First-principles data

UPtGe (Imm2) | DFT-r2SCAN | density of states at the Fermi energy: 0.46 per eV per atom
KTa(PO4)2 (C2/m) | DFT-HSE06 | theoretical lowest direct bandgap: 5.11 eV
CsBi (I4_1/a) | DFT-PBE | theoretical lowest direct bandgap: 0.55 eV
CaNi2O4 (Imma) | r2SCAN+U | mean atomic volume: 12 A^3/atom
Tl2Ag3InTe4 (Pmn2_1) | r2SCAN+rVV10 | G-modulus: 13.7 GPa | tensile modulus: 36.4 GPa
K10Pd5Cl24 (P4/mmm) | HSEsol | theoretical E_gap: 1.7 eV
RbBeVS4 (I-4) | r2SCAN+rVV10 | bulk modulus: 22 GPa
Sc2ClF5 (P2/m) | r2SCAN+rVV10 | magnetization M: 0.0 μB/atom
MoNiSi (Cmcm) | DFT-r2SCAN | mass density: 8.33 g/cm³ | formation energy with respect to competing phases: -59 meV per atom | cohesion energy: 5.50 eV atom⁻¹ | density of states at the Fermi energy: 0.49 per eV per atom
TcClF3 (P-4n2) | DFT-r2SCAN | maximum local magnetic moment: 1.48 Bohr magnetons | net magnetization: 0.00 T | lowest energy among non-FM spin configurations, referenced to FM: -54 meV per magnetic atom
LiBS2 (Fmmm) | DFT-r2SCAN | magnetization M: 0.0 μB/atom
K3MnO3 (P2_1/c) | r2SCAN+U | magnetization M: 0.0 μB/atom
CrWO4 (I41md) | r2SCAN+U | enthalpy of formation: -2.3 eV atom⁻¹
La2CoFeO6 (C2/m) | r2SCAN+U | mass density: 6.84 g/cm³
KMnAs (P4/nmm) | r2SCAN+rVV10 | mean atomic volume: 24 A^3/atom
Rb3BiSe3 (P2_13) | HSEsol | theoretical lowest direct bandgap: 2.91 eV | mass density: 4.52 g/cm³ | formation energy with respect to competing phases: -49 meV per atom
CrAt3 (R-3) | HSE06+D3 | theoretical lowest direct bandgap: 1.38 eV | mass density: 8.21 g/cm³
AgMnCl3 (R-3) | r2SCAN+U+rVV10 | enthalpy of formation: -1.2 eV atom⁻¹
MnCr2O7 (C2) | r2SCAN+U | mean atomic volume: 14 A^3/atom
sodium strontium orthoborate (P2_1/c) | DFT-r2SCAN | enthalpy of formation: -2.8 eV atom⁻¹
LaHfTaO6 (Cm) | DFT-HSE06 | enthalpy of formation: -3.3 eV atom⁻¹
CaAuSi (P-6m2) | DFT-r2SCAN | mean atomic volume: 21 A^3/atom
RaBaMn4P4 (P4/mmm) | DFT-r2SCAN | theoretical lowest direct bandgap: 0.62 eV
lithium nitride (R-3m) | DFT-r2SCAN | mass density: 1.62 g/cm³ | cohesion energy: 2.69 eV atom⁻¹; vs experimental value: Li3N (hexagonal, P6/mmm): density = 1.27 g/cm³ (298 K)
Ba3InTe4I (I4/mcm) | DFT-r2SCAN | magnetization M: 0.0 μB/atom
SmGaSb2 (C2221) | DFT-r2SCAN | enthalpy of formation: -0.8 eV atom⁻¹
Sr3MnAsF5 (R3m) | r2SCAN+U | maximum local magnetic moment: 3.99 Bohr magnetons | net magnetization: 0.00 T | lowest energy among non-FM spin configurations, referenced to FM: -84 meV per magnetic atom
iron oxyhydroxide (Pca2_1) | DFT-r2SCAN | mean atomic volume: 8 A^3/atom; vs experimental value: FeO(OH) (Cmc21): volume = 9.31 Å³/atom (diffraction)
Bi2AuO2I3 (P4/nmm) | r2SCAN+rVV10 | mass density: 8.29 g/cm³ | formation energy with respect to competing phases: 43 meV per atom | cohesion energy: 3.16 eV atom⁻¹
K3CrS4 (P-42_1c) | DFT-r2SCAN | magnetization M: 0.1 μB/atom
AgSrBiTe3 (Cmcm) | r2SCAN+rVV10 | magnetization M: 0.0 μB/atom
anhydrite-type sodium perchlorate | DFT-HSE06 | enthalpy of formation: -0.6 eV atom⁻¹; vs experimental value: formation enthalpy = -382.8 kJ/mol (298 K)